First-principles data

At the SevenNet-0 (machine-learned potential) level, monoclinic K₄AgAuBiSb [Cm] shows a volume of 35.5 Å³/atom.
According to DFT-r2SCAN, monoclinic HfSeTe [Cm] (Cm-ordered, unlike-pair fraction 54%) (remark: doubtful: it includes the strain energy of another functional's geometry) has an energy relative to the P3m1 order of 3.067 meV/atom.
According to DFT (LDA), monoclinic HfTi₂SiO₈ [Pm] (remark: doubtful: the differences between the cells may be largely numerical noise or rounding) has a hole mass (harmonic mean over directions) of 1.788 m_e.
According to rVV10, orthorhombic B₂NSb [Amm2] (remark: doubtful) has a density of states within about 0.4 eV of the Fermi level of 0.282 states/eV per atom.
At the rVV10 level, rhombohedral ZnAl₂P₂I₂ [R3m] (at 3 gigapascals) shows a change in volume of -8.396 %.
At the rev-vdW-DF2 level, trigonal W₃TiSe₅Te₃ [P3m1] shows a density of states within about 0.4 eV of the Fermi level of 0.322 states/eV per atom.
According to DFT-PBEsol, trigonal InGaAlSb₃ [P3m1] has a volume of 30.7 Å³/atom.
According to DFT-PBEsol, tetragonal RbLaSn₂O₆ [P4/mmm] has an electron effective mass of 0.20 m_e.
According to DFT-PBEsol, PdZnP4 [Pc] (-3% uniaxial strain along [001]) (remark: doubtful: the gap is so narrow that the bands may be inverted) has a hole mass (harmonic mean over directions) of 0.517 m_e.
At the PBE+D3(BJ) level, 2H beta-GaSe (ε_biax = +1.6% in the (0001) plane) shows a strain normal to the (0001) plane of -0.818 %.
At the PET-OMat-S (machine-learned potential) level, rhombohedral ZrVSiN [R3m] shows a formation energy of -0.83 eV/atom.
According to DFT-PBE, tetragonal La₂RuAlO₆ [I4/m] (uniaxial [001] strain of -1.2%) has a mean transverse strain of 0.435 %.
At the DFT-r2SCAN level, CsO [Immm] shows a volume of 26.4 Å³/atom. In experiments on it, the volume is 26.11 Å³/atom (diffraction).
At the DFT (LDA) level, rhombohedral NaLiNb₂O₆ [R3] shows a formation energy of -2.91 eV/atom.
According to DFT-r2SCAN, orthorhombic FeMn₂Pt [Pmmm] (remark: not the ground state) has a density of states within about 0.2 eV of the Fermi level of 0.880 states/eV per atom, a mean Fermi velocity of 2.943 10⁵ m/s, a spin polarisation near the Fermi level of 18.83 % and a largest spin moment on one atom of 3.327 μB.
According to DFT-PBEsol, rhombohedral ordered ZnS₀.₈Se₀.₂ [R3m] has a calculated smallest direct gap of 1.554 eV.
According to Tersoff (force field), tetragonal ordered Ge₀.₂₅Si₀.₇₅ [P4̄m2] (ε_biax = -1.5% in the (001) plane) has a lowest optical phonon at the zone centre (negative if imaginary) of 210.9 cm⁻¹.
According to WC, orthorhombic Sr₂OCl₂ [Cmmm] (with the lattice vectors of Sr₂OBr₂) has an electron effective mass of 0.56 m_e.
At the DFT-PBEsol level, tetragonal Ca₂TiGeN₄ [I4̄] (ε_biax = -2% in the (001) plane) shows an electron effective mass of 0.97 m_e.
According to DFT-PBEsol, zinc-blende SiGe [F-43m] (remark: doubtful: the k-points may have missed a band edge, or a crossing of bands) has an electron effective mass of 0.27 m_e.
At the HSE06@PBE level, orthorhombic Si₂N₂O [Cmc2₁] shows a calculated smallest direct gap of 6.604 eV.
According to DFT-PBEsol, orthorhombic ZrVH₃ [Cmcm] (remark: doubtful: it includes the strain energy of another functional's geometry) has a formation energy of -0.33 eV/atom.
According to DFT-PBEsol, RuFe2Pd [P4/mmm] (-1.6% uniaxial strain along [100]) (remark: doubtful) has a magnetic moment of 0.00 μB/atom.
According to DFT-PBEsol, rhombohedral VMoN₂ [R3̄m] has a density of states within about 0.2 eV of the Fermi level of 0.806 states/eV per atom and a mean Fermi velocity of 4.010 10⁵ m/s.